DFT results

SrIrCd4 (Pmma) (-1.5% biaxial strain in the (001) plane) was studied in PET-MAD-S 1.6 (machine-learned potential), where its mean atomic volume equals 23.4 Å³/atom.

Within SevenNet-l3i5 (machine-learned potential), Ag5CuSn6 (P-3m1, #164) is found to have a formation energy from the elements of 0.03 eV atom⁻¹.

Within SevenNet-0 (machine-learned potential), MgSiO3 (C2/m, #12) (+2.25% strain applied along the [010] axis) (remark: without LO-TO splitting) is found to have a highest Γ-point phonon frequency of 1003 cm⁻¹. In the lab, unstrained MgSiO3 (R-3) shows a highest zone-centre phonon of 802 cm⁻¹ (powder, 293 K, Raman spectroscopy).

WMoSSe3 (P3m1, #156) (-2% isotropic strain within the (0001) plane) was studied in PBE+D3(BJ), where its computed direct gap Eg,dir equals 1.634 eV.